L12 Ni3Co [Pm-3m] was studied in r2SCAN meta-GGA, where its mean atomic volume equals 10.6 Å^3/atom.
Measurements on unstrained Ag2S4SiZn (monoclinic, Pc) find a band gap of 3.28 eV (direct). kesterite Ag2S4SiZn (+1.6% axial strain along [110] at fixed cross-section) was studied in HSE06 hybrid DFT, where its calculated E_g^dir equals 2.909 eV, its energy difference ΔE with respect to the unstrained lattice equals 1.624 meV atom⁻¹ and its uniaxial stress (tension positive) equals 1.518 GPa.
In the lab, GeV3 (Pm-3n) shows a volume of 13.65 Å³/atom (diffraction). Within r2SCAN meta-GGA, GeV3 [P4/mmm] is found to have a mean atomic volume of 13.3 Å^3/atom.
MgZr2Pd3 [P4/mmm] was studied in PET-OMat-S (machine-learned potential) (remark: without LO-TO splitting), where its highest optical phonon frequency at Γ equals 247 cm⁻¹.
Within OFR2, Ag3LaPd2 [P6/mmm] is found to have a DOS near E_F (about ±0.2 eV) of 0.302 states/eV per atom.
Within optB88-vdW, Ba2LaO6Ta [C2/m] is found to have a calculated band gap of 3.57 eV.
Within OFR2, C2FeN2S2 [C2/m] (remark: not the ground state) is found to have a net spin moment of 0.57 μ_B/atom.
Within HSE06 hybrid DFT, C4HfSiTa2 [P3m1] is found to have a minimum optical phonon frequency ω_min at the Γ point (imaginary modes negative) of 47.31 cm⁻¹.